Computed values

hybrid DFT (HSE06) run on Fr4Na4Te3Se (space group I4mm), [110] axis strained by +3%, remaining dimensions unchanged finished: calculated VBM–CBM gap = 2.31 eV
hybrid DFT (HSE06) run on Zr2InN (space group P63/mmc), +1.5% uniaxial strain along [0001], other dimensions held finished: calculated VBM–CBM gap = 0.00 eV
DFT-LDA run on arsenic(III) selenide (space group P-3m1), biaxially strained by +2.4% in the (0001) plane, cell otherwise fixed finished: calculated VBM–CBM gap = 0.21 eV; vs lab value: unstrained As2Se3 (amorphous): optical gap 1.76 eV (300 K, liquid quenched)
hybrid DFT (HSE06) run on thorium nitride bromide (space group P4/nmm), biaxially strained by -1.5% in the (001) plane, cell otherwise fixed (remark: doubtful: it relaxed to a cell whose proportions differ from the given one's by over 8%) finished: calculated VBM–CBM gap = 3.71 eV
r2SCAN-L run on Sn3S2Se (space group P4/mmm), on the lattice of Pb3S2Se finished: calculated VBM–CBM gap = 0.00 eV
DFT (r2SCAN) run on Mg2Ge3S3Se2 (space group R-3m) finished: calculated VBM–CBM gap = 0.85 eV
DFT (r2SCAN) run on MgCd2ZnS4 (space group R3m) finished: calculated VBM–CBM gap = 2.00 eV
PBE0 run on Pb3Sn3Se2S4 (space group P1) finished: calculated VBM–CBM gap = 1.27 eV
hybrid DFT (HSE06) run on CaZnPN (space group P4/nmm), keeping the CaNiPN lattice finished: calculated VBM–CBM gap = 0.00 eV
optB88-vdW run on fluorite-type SrCl2 (space group Fm-3m), -4.5% biaxial strain in the (001) plane finished: calculated VBM–CBM gap = 4.93 eV; vs lab value: unstrained SrCl2 (Fm-3m): band gap 7.5 eV
SCAN run on KGeSb (space group P3m1) finished: calculated VBM–CBM gap = 0.20 eV
MS0 run on CuAuSn (space group I4/mmm) finished: calculated VBM–CBM gap = 0.00 eV
HSE06+D3 run on ZrSnSSe3 (space group P3m1), at 0.5 GPa finished: calculated VBM–CBM gap = 1.29 eV
DFT (PBEsol) run on Li2V2SeS5 (space group P1) (remark: doubtful: it relaxed to a cell whose proportions differ from the given one's by over 8%) finished: calculated VBM–CBM gap = 0.75 eV
hybrid DFT (HSE06) run on face-centered cubic palladium, +3.6% uniaxial strain parallel to [110] finished: calculated VBM–CBM gap = 0.00 eV; vs lab value: unstrained Pd (Fm-3m): band gap 0 eV (a metal, no gap)
GW (G0W0 from r2SCAN) run on yttrium sesquiselenide (space group C2/c) finished: calculated VBM–CBM gap = 2.48 eV
AM05 run on Fe2RuIn3 (space group P4/mmm) finished: calculated VBM–CBM gap = 0.00 eV
LDA+U run on Sr2ZrTiO6 (space group C2/m), biaxially strained by -1.6% in the (001) plane finished: calculated VBM–CBM gap = 2.83 eV
hybrid DFT (HSE06) run on Ga3AlAs2Sb2 (space group R3m), +1% uniaxial strain parallel to [1-100] finished: calculated VBM–CBM gap = 0.19 eV
DFT (PBEsol) run on AlIn3O4F4 (space group P3m1) finished: calculated VBM–CBM gap = 1.36 eV
DFT-LDA run on Heusler HfPd2Sn (space group Fm-3m), +1.6% biaxial strain in the (001) plane finished: calculated VBM–CBM gap = 0.00 eV
ωB97X run on Ga4NP3 (space group P-4m2) finished: calculated VBM–CBM gap = 5.90 eV
hybrid DFT (HSE06) run on AgBeAs (space group P6_3/mmc) finished: calculated VBM–CBM gap = 0.53 eV
hybrid DFT (HSE06) run on Zr3S2Te4 (space group P3m1) finished: calculated VBM–CBM gap = 0.00 eV
HISS+SOC run on ordered Sn1.5Si1.5N4 (space group R-3m) finished: calculated VBM–CBM gap = 3.83 eV
hybrid DFT (HSE06) run on gallium orthotantalate (space group C2/m), keeping the InTaO4 lattice finished: calculated VBM–CBM gap = 5.00 eV; vs lab value: unstrained GaTaO4 (P2/c): band gap 4.61 eV (powder, diffuse reflectance)
DD-RSH-CAM run on LuTaSe4 (space group P2/c) finished: calculated VBM–CBM gap = 1.12 eV
HSE06+D3(BJ) run on Sn3S2Se4 (space group P3m1), [0001] axis strained by +1%, remaining dimensions unchanged finished: calculated VBM–CBM gap = 1.35 eV
AM05 run on B1 titanium monocarbide, +1.5% uniaxial strain parallel to [001] finished: calculated VBM–CBM gap = 0.00 eV
vdW-DF3-opt1 run on ZrAgGa2 (space group P4/mmm), at 4.5 GPa finished: calculated VBM–CBM gap = 0.00 eV
hybrid DFT (HSE06) run on CaRh2TlPb (space group I4mm), at 5 GPa finished: calculated VBM–CBM gap = 0.00 eV
ωB97X run on chalcopyrite zinc tin nitride finished: calculated VBM–CBM gap = 5.91 eV